First-principles data

r²SCAN linear response, Monte Carlo gives BaFe2O4 (Cmc21) an AFM transition temperature T_N from linear-response Jij of 909 K. In experiments on BaFe2O4 (Cmc21), the Néel temperature is 900 K.

hybrid DFT (HSE06) gives orthorhombic KNaZnGe (Pmmn) a calculated direct gap Eg^dir of 0.41 eV.

r²SCAN0 gives tetragonal caesium tetrafluoroaluminate (CsAlF₄) (P4/mmm) a calculated direct gap Eg^dir of 11.26 eV, a theoretical density of 4.43 g cm⁻³ and an energy above the lowest-energy combination of other phases of 11 meV per atom.

a study of an altermagnet's splitting in HSE06 (with r²SCAN+rVV10's k-mesh correction) predicts that orthorhombic AgMnF₃ (Pnma) (remark: from a coarse k-mesh) has an average altermagnetic spin splitting (HSE06) of 0.003 eV.

DFT (r2SCAN) gives La2NpO6 (C2/m) (remark: the magnetic order is undecided) a largest atom-resolved magnetic moment of 0.96 μ_B, a magnetization of 0.09 T and a ferromagnetic stabilization energy relative to the lowest competing magnetic order of 0.0 meV per magnetic atom.

r²SCAN+U predicts that triclinic FeTcF₇ (P-1) has a ferromagnetic stabilization energy relative to the lowest competing magnetic order of -84 meV per magnetic atom.

DFT (PBE) gives rhombohedral Ag₂Sr₈Se₉ (R-3m) a calculated direct gap Eg^dir of 1.47 eV.

r²SCAN+rVV10 predicts that tetragonal KMgP (P4/nmm) has a magnetic moment per atom of 0.00 μB/atom.

r²SCAN+U predicts that tavorite lithium iron phosphate hydroxide has a largest atom-resolved magnetic moment of 4.08 μ_B, a magnetization of 0.00 T and a ferromagnetic stabilization energy relative to the lowest competing magnetic order of -52 meV per magnetic atom.

r²SCAN+rVV10 gives monoclinic lithium strontium vanadate (LiSrVO₄) (P2₁) a theoretical density of 3.73 g cm⁻³, an energy above the lowest-energy combination of other phases of 67 meV per atom and an atomization energy per atom of 5.72 eV/atom.

DD-r²SCANH with spin-orbit coupling gives CsBiP2S6 (P21) a calculated energy gap of 2.93 eV.

DFT (PBE) predicts that monoclinic SrPb₂WO₆ (P2₁/c) has a formation enthalpy of -1.95 eV/atom.

DFT (r2SCAN) predicts that orthorhombic Pb₂TiTcO₆ (Imma) has a formation enthalpy of -1.95 eV/atom.

r²SCAN linear response gives orthorhombic KFePdF₆ (Pmna) (transition: Néel) a molecular-field Néel point from a linear-response calculation of 861 K, a paramagnetic Curie temperature θp from linear-response theory of -536 K, a magnon bandwidth from linear-response theory of 320 meV and a magnon velocity from linear response of 38.9 km s⁻¹.

DFT (r2SCAN) gives CsFeF4 (P4/mmm) a magnetic moment per atom of 0.00 μB/atom.

hybrid DFT (HSE06) predicts that NaAgWO4 (P4122) has a formation enthalpy of -1.71 eV/atom.

r²SCAN+U+rVV10 predicts that Be2MnO3 (Pbca) has a theoretical density of 3.87 g cm⁻³.

DFT (PBE) gives tetragonal TiV₈ (I4/mmm) a cell volume per atom of 13.9 Å3/atom.

r²SCAN+rVV10 gives tetragonal TiBrF₃ (P4/mmm) a cell volume per atom of 18.3 Å3/atom.

DFT (r2SCAN) gives monoclinic Li₂ZrS₃ (C2/c) a theoretical density of 3.12 g cm⁻³, an energy above the lowest-energy combination of other phases of 18 meV per atom and an atomization energy per atom of 4.66 eV/atom.

r²SCAN+rVV10 predicts that cubic platinum tetrabromide (PtBr₄) (I-43m) has a formation enthalpy of -0.23 eV/atom. Measurements on PtBr4 (Pbca) find a formation enthalpy of -156.5 kJ/mol, or -0.3244 eV/atom (298 K).

DFT (r2SCAN) predicts that triclinic Na₂MnO₂ (P-1) has a magnetic moment per atom of 0.00 μB/atom.

DFT (r2SCAN) gives tetragonal Ba₂Mn₂Sn₃Sb₂ (P4mm) a cell volume per atom of 30.8 Å3/atom.

PBEsol, harmonic predicts that LiNdO2 (Pmmn) has a minimum PBEsol ω_opt at Γ (< 0 if imaginary) of 90 cm-1, a highest Γ-point phonon frequency without LO-TO splitting (PBEsol) of 587 cm-1, a PBEsol frequency of the softest cell-doubling mode (negative values denote imaginary modes) of 51 cm-1, a GGA-PBEsol frequency of the leading phonon instability (negative, 0 if absent) of 0 cm-1, an upper edge of the PBEsol phonon spectrum of 654 cm-1 and a PBEsol mean phonon frequency ⟨ω⟩ of 327 cm-1.

r²SCANh gives monoclinic lithium metazirconate (C2/c) a formation enthalpy of -2.98 eV/atom. As measured, it has a formation enthalpy of -1777 kJ/mol (298.15 K, isoperibol solution calorimetry).

HSE06+D3 gives FeSc2CrN4 (C2) a largest atom-resolved magnetic moment of 3.83 μ_B and a magnetization of 0.00 T.

hybrid DFT (HSE06) gives hexagonal Li₅AgAs₂ (P-6m2) a calculated direct gap Eg^dir of 0.78 eV.

DFT (r2SCAN) gives tetragonal LiAgO (I4/mmm) a cell volume per atom of 13.2 Å3/atom.

DFT (r2SCAN) gives cubic NbRhSb (F-43m) a magnetic moment per atom of 0.33 μB/atom.

DFT (r2SCAN) gives triclinic Li₅Be₂Cd₃P₅ (P1) (non-spin-polarized) a cell volume per atom of 16.9 Å3/atom.

GW (G0W0 from r²SCAN) gives BaAc2Th2O8 (R-3m) (start: r²SCAN) a calculated energy gap of 4.73 eV.

DD-RSH-CAM with spin-orbit coupling gives Ra2BaI6 (P-3m1) a calculated excess of the smallest direct bandgap over the fundamental bandgap at the DD-RSH-CAM level of 0.00 eV.